Simulation summary

hexagonal SrRh6As4 in #187; r²SCAN, from the optical spectrum; free-carrier plasma frequency ωp: 3.02 eV
(101) orthorhombic HfTaC surface in #62; r²SCAN; surface energy per unit area: 2.55 J m⁻²
AgCd2AlS4 in I-42m; a fit to the RPA's screening (on r²SCAN's bands); screening wavenumber: 1.25 Å⁻¹
manganese metagermanate ilmenite; r²SCAN; bulk modulus K: 186 GPa
monoclinic PdTe5 in #10; r²SCAN; Ep,mid/Ep,max of the three principal plasma energies: 0.94; total solar absorptance of a smooth, flat surface: 23 %; daylight transmittance at a film thickness of 10 nm: 22 %; plasmonic FOM (−Re ε/Im ε) at 633 nm: 1.05; reflectivity R(λ = 633 nm): 78 %; reflectance difference between polarizations at 633 nm: 19 points
(0001) rhombohedral CaSb2Te4 surface in #166; r²SCAN+rVV10; ionization potential: 5.32 eV
Ho5SiS5 in Cm, (131) surface; r²SCAN; surface energy per unit area: 0.72 J m⁻²
orthorhombic FeCoP in #62; GGA-PBEsol; average current spin polarisation with electron–phonon scattering alone: 87 %; phonon-limited current spin polarization P, maximized over direction: 94 %; magnitude of the mean spin polarization P of the phonon-limited conductivity: 87 %; phonon-limited electrical resistivity at room temperature in the lowest-resistivity direction: 49.05 μΩ·cm
monoclinic GeAs in C2/m; Boltzmann equation in r²SCAN+rVV10; fractional contribution of intermode tunnelling to κph at room temperature from the phonon Boltzmann equation in r2SCAN: 0.00 %; highest-to-lowest directional ratio of lattice thermal conductivity κl at room temperature obtained by solving the BTE with r2SCAN force constants: 13.31; 300 K lattice thermal conductivity (LTC) in the lowest-κ direction from r2SCAN Boltzmann transport calculations: 2.21 W/(m K); mean relative spectral width of the phonon modes at room temperature from Boltzmann transport theory at the r²SCAN level: 0.40 %; average lattice thermal conductivity at room temperature (r2SCAN+rVV10): 14.29 W/(m K)
orthorhombic MgCd2Se3 in #44, temperature: 300, mass of: Mg, mass: 112.4; Boltzmann equation in r²SCAN+rVV10, with Mg's mass set to 112.4; orientation-averaged phonon thermal conductivity at room temperature from the Boltzmann transport equation using r²SCAN and a modified mass for one element: 6.81 W/(m K); largest principal value of the r2SCAN BTE lattice thermal conductivity tensor at room temperature with the mass of one element artificially altered: 7.24 W/(m K); smallest principal component of the lattice thermal conductivity tensor at room temperature from the Boltzmann transport equation with r²SCAN and a modified mass for one element: 6.20 W/(m K); r2SCAN-BTE phonon thermal conductivity anisotropy factor (highest/lowest direction) at room temperature after changing the atomic mass of one element: 1.17; isotopically pure average lattice thermal conductivity at room temperature (r2SCAN, BTE, one element's mass changed): 6.99 W/(m K); r²SCAN BTE mode-averaged phonon linewidth normalized by frequency at room temperature with mass substitution on one element: 2.22 %
monoclinic ZrV2Te4 in #12; r²SCAN+rVV10; daylight transmittance at a film thickness of 10 nm: 42 %; plasmonic FOM (−Re ε/Im ε) at 633 nm: 0.00; reflectivity R(λ = 633 nm): 34 %; reflectance difference between polarizations at 633 nm: 0 points; mean imaginary relative permittivity ε″ due to interband transitions in the 800–2500 nm range: 13.3; spectrally averaged (700–1350 nm) volume-normalised absorption of a small nanosphere in water: 5.2 μm² per μm³
CaMn3Al9 in C2/m, (010) surface; r²SCAN; surface energy per unit area: 1.28 J m⁻²
orthorhombic Er3CSe2 in #71; phonons alone in PBEsol, at 300 K; electronic mean free path ℓ at room temperature: 5.2 nm
tetragonal Mg2NF in #141; Boltzmann equation in the hybrid HSE06; wave-like tunneling fraction of κL at room temperature from the Boltzmann transport equation with HSE06: 3.61 %; ratio of κL along the most conductive direction to that along the least conductive at room temperature (Boltzmann transport, HSE06): 1.39; κL along the lowest-κ direction at room temperature (HSE06, BTE): 12.00 W/(m K); mean relative phonon linewidth at room temperature (HSE06): 2.0 %; average lattice thermal conductivity at room temperature (HSE06): 15.11 W/(m K)
hexagonal Er3Ni2Ga4 in #174; r²SCAN with the coupling to phonons; γ (r2SCAN, with SOC correction if any): 12.75 mJ/(mol K²)
O'3-NaNiO2 in C2/m; r²SCAN; bulk modulus K: 132 GPa; vs experiment: bulk modulus = 119.6 GPa (monoclinic Jahn-Teller distorted layered, 290 K, high-pressure neutron powder diffraction)